With r2SCAN meta-GGA, we obtain for YZr2Sn [Cmcm] a net magnetic moment of 0.00 μB/atom. Calculations on the (70-1) surface of Ga3Cu3Te4Se2 [C2] with r2SCAN+rVV10 yield a surface energy of 0.54 J/m2. With r2SCAN meta-GGA, we obtain for Sr3Ba3Sb2N2 [P63/mmc] a bulk modulus of 40 GPa. With PBE0, we obtain for BaMgO2 [P3121] a volume of 16.9 Å³/atom. Calculations on the (101) surface of SiSeS [C2/m] with r2SCAN+rVV10 yield an ionization energy of 6.23 eV. With a calculation of effective masses (r2SCAN on HSE06's structure, without spin-orbit coupling), we obtain for BiTaO4 [Pnna] a holes' distance to the next band at their edge of 0.07 eV. With r2SCAN meta-GGA, we obtain for the (106) surface of Sn3Fe2ZnCu6S12 [I-4] (remark: may be polar) a surface energy of 0.51 J/m2. Calculations on BiSrLi [Pnma] with r2SCAN meta-GGA yield a density of 5.79 g/cm³, an energy above competing phases of -77 meV/atom and a cohesive energy of 2.89 eV/atom. With r2SCAN meta-GGA, we obtain for AlTi3C [P4/mbm] a phonon-limited resistivity at 300 K along the best direction in r2SCAN of 39.56 μΩ cm, a ratio of the highest to the lowest resistivity by direction in r2SCAN of 1.05, a phonon-limited resistivity at 77 K by Ziman's formula in r2SCAN of 4.62 μΩ cm, a rise of the phonon-limited resistivity with temperature at 300 K in r2SCAN of 0.393 % per K, a Drude lifetime of the electrons at 300 K in r2SCAN of 13.0 fs and a plasma energy in r2SCAN of 3.06 eV. Calculations on Al2SbAs [I-42d] with Boltzmann equation in r2SCAN+rVV10 yield a share of the lattice thermal conductivity that is tunnelling between modes at 300 K by the Boltzmann equation in r2SCAN of 0.51 %, a ratio of the best direction's lattice thermal conductivity to the worst's at 300 K by the Boltzmann equation in r2SCAN of 1.08, a lattice thermal conductivity in its worst direction at 300 K by the Boltzmann equation in r2SCAN of 39.50 W/(m K), a mean width of the phonons, as a share of their frequency, at 300 K by the Boltzmann equation in r2SCAN of 0.24 % and a mean lattice thermal conductivity in r2SCAN with dispersion forces at 300 K of 41.71 W/(m K). With r2SCAN meta-GGA, we obtain for the (12-1) surface of Fe7Co4Ga [P-1] a surface energy of 2.43 J/m2. Calculations on Sr2CoSbO6 [C2/m] with r2SCAN+U+rVV10 yield a calculated band gap of 1.57 eV. Calculations on Sr4Ba3O7 [R-3m] (temperature: 300) with r2SCAN meta-GGA yield a lattice thermal conductivity in its best direction at 300 K by the Boltzmann equation in r2SCAN of 3.85 W/(m K), a mean lattice thermal conductivity with one isotope of each element at 300 K by the Boltzmann equation in r2SCAN of 3.73 W/(m K), a share of the heat-carrying phonons' scattering that is by four-phonon collisions at 300 K by the Boltzmann equation in r2SCAN of 13.9 %, a free path beyond which half of the heat is carried at 300 K by the Boltzmann equation in r2SCAN of 16.6 nm, a lattice thermal conductivity along a at 300 K by the Boltzmann equation in r2SCAN of 3.85 W/(m K) and a lattice thermal conductivity along b at 300 K by the Boltzmann equation in r2SCAN of 3.85 W/(m K). Calculations on AlZn3Ti4 [Pmmm] with r2SCAN meta-GGA yield a root-mean-square Fermi velocity of 4.67 10⁵ m/s, a plasma frequency along a of 3.00 eV, a plasma frequency along b of 4.68 eV and a plasma frequency along c of 4.35 eV. With r2SCAN meta-GGA, we obtain for the (10-1) surface of Sn2Te5 [C2/m] a surface energy of 0.15 J/m2. With r2SCAN meta-GGA, we obtain for IrAc6O12 [R-3] a density of 8.66 g/cm³, an energy above competing phases of 9 meV/atom and a cohesive energy of 6.34 eV/atom. With r2SCAN+U, we obtain for potassium gadolinium tungstate [C2/c] a shear modulus of 45 GPa and a Young's modulus of 117 GPa. With r2SCAN meta-GGA, we obtain for Lu4LiGe4 [Pnma] a net magnetic moment of 0.00 μB/atom. With Boltzmann equation in r2SCAN, we obtain for monoclinic WCdSr2O6 a share of the lattice thermal conductivity that is tunnelling between modes at 300 K by the Boltzmann equation in r2SCAN of 17.56 %, a ratio of the best direction's lattice thermal conductivity to the worst's at 300 K by the Boltzmann equation in r2SCAN of 1.17, a lattice thermal conductivity in r2SCAN at 300 K in the worst direction of 2.52 W/(m K), a mean width of the phonons, as a share of their frequency, at 300 K by the Boltzmann equation in r2SCAN of 3.80 % and a mean lattice thermal conductivity at 300 K by the Boltzmann equation in r2SCAN of 2.70 W/(m K). Calculations on BeHgTe2 [I-42d] with r2SCAN meta-GGA yield a lattice thermal conductivity along a at 300 K by the Boltzmann equation in r2SCAN of 1.72 W/(m K), a lattice thermal conductivity along b at 300 K by the Boltzmann equation in r2SCAN of 1.72 W/(m K), a lattice thermal conductivity along c at 300 K by the Boltzmann equation in r2SCAN of 1.47 W/(m K), a free path beyond which half of the heat is carried at 300 K by the Boltzmann equation in r2SCAN of 125.6 nm, a mean lattice thermal conductivity with one isotope of each element at 300 K by the Boltzmann equation in r2SCAN of 1.64 W/(m K) and a share of the heat-carrying phonons' scattering that is by four-phonon collisions at 300 K by the Boltzmann equation in r2SCAN of 24.0 %. With r2SCAN meta-GGA, we obtain for Fe9Ti2Y [P4/mbm] a net magnetic moment of 1.53 μB/atom. Calculations on CdLi2GeS4 [Pmn21] with r2SCAN+rVV10 yield a calculated band gap of 2.84 eV. Experimentally, it has a band gap of 3.05 eV (powder, diffuse reflectance). With r2SCAN with the gap of VASP's r2SCAN, with independent particles, we obtain for ReIn6O12 [R-3] (gap: own, wavelength: 248, period: 100, width: 30, height: 150) a film's refractive index n at 248 nm of 1.86 and a film's extinction coefficient k at 248 nm of 0.64. Calculations on AlGe2As [I-42d] with r2SCAN+rVV10 yield a bulk modulus of 68 GPa. With r2SCAN+rVV10, we obtain for GaZnAgTe3 [C2221] a formation energy of -0.37 eV/atom. Calculations on CdCu2SiSe4 [I-42m] (temperature: 300) with r2SCAN+rVV10 yield a lattice thermal conductivity in its best direction at 300 K by the Boltzmann equation in r2SCAN of 3.39 W/(m K), a mean lattice thermal conductivity with one isotope of each element at 300 K by the Boltzmann equation in r2SCAN of 3.26 W/(m K), a share of the heat-carrying phonons' scattering that is by four-phonon collisions at 300 K by the Boltzmann equation in r2SCAN of 21.0 %, a free path beyond which half of the heat is carried at 300 K by the Boltzmann equation in r2SCAN of 111.9 nm, a lattice thermal conductivity along a at 300 K by the Boltzmann equation in r2SCAN of 3.39 W/(m K) and a lattice thermal conductivity along b at 300 K by the Boltzmann equation in r2SCAN of 3.39 W/(m K). With r2SCAN+rVV10, we obtain for chalcopyrite ZnGeSb2 [I-42d] a shear modulus of 32 GPa and a Young's modulus of 81 GPa. Calculations on InTi2N MAX phase with isotropic Eliashberg theory in r2SCAN yield a superconducting temperature by isotropic Eliashberg theory of 1.1 K. In experiments on it, the superconducting temperature is 7.3 K (Cr2AlC type, polycrystal, resistivity). Calculations on the (001) surface of SnCaF4 [P4/mmm] with r2SCAN meta-GGA (remark: may be polar) yield a surface energy of 2.36 J/m2. Calculations on FeB2 [Pnma] with r2SCAN meta-GGA yield a formation energy of -0.14 eV/atom. Calculations on Cu2MgY2 [P4/mbm] with r2SCAN meta-GGA yield a density of 5.07 g/cm³, an energy above competing phases of -13 meV/atom, a cohesive energy of 3.78 eV/atom and a states at Fermi level of 1.07 per eV per atom. With an optimally tuned hybrid (PBE-based, with a spin-orbit correction), we obtain for BeLiAs [P4/nmm] a calculated excess of the least direct gap over the band gap, by the optimally tuned hybrid of 0.33 eV.